Calculated properties

- 1T-RhTe2: rev-vdW-DF2 volume 24.2 A^3/atom; vs expt.: RhTe2 (Pa-3): volume 22.27 Å³/atom (diffraction)
- Ir5Nb3 (Amm2): r²SCAN volume 15.4 A^3/atom
- GeSi3Ti2 (Pmmn): GGA-PBEsol volume 14.3 A^3/atom
- Al2O6Sr3 (R-3m): r²SCAN volume 15.4 A^3/atom
- Hf10In3Sb3 (P-62m): r²SCAN volume 21.7 A^3/atom
- BaGa4Pd6 (P-6m2): r²SCAN volume 17.2 A^3/atom
- Fe2O5Sr2 (Pbam): r2SCAN+rVV10 volume 12.7 A^3/atom; vs expt.: Fe2O5Sr2 (Ima2): volume 13.57 Å³/atom (diffraction)
- Au2Ge2Sr (I4/mmm): r2SCAN+rVV10 volume 21.1 A^3/atom; vs expt.: volume 21.05 Å³/atom (diffraction)
- Ca7Mg4PdO12 (Cm), no spin: PBE0 volume 12.1 A^3/atom
- HfIn31S16Sn16 (P2): r2SCAN+rVV10 volume 30.4 A^3/atom
- Mg4NaO12V3 (I-42d): r2SCAN+U volume 11.3 A^3/atom; vs expt.: volume 11.45 Å³/atom (diffraction)
- GdNi2 (Fd-3m): BEEF-vdW volume 16.0 A^3/atom
- Fe15MnP64 (C2): r²SCAN volume 14.1 A^3/atom
- Ba7CdO88Ta32 (P312): r²SCAN volume 13.4 A^3/atom
- Li3Rh2Zn4 (P-3m1): r²SCAN volume 13.4 A^3/atom
- Co2La2Mg (Cmmm): GGA-PBEsol volume 23.0 A^3/atom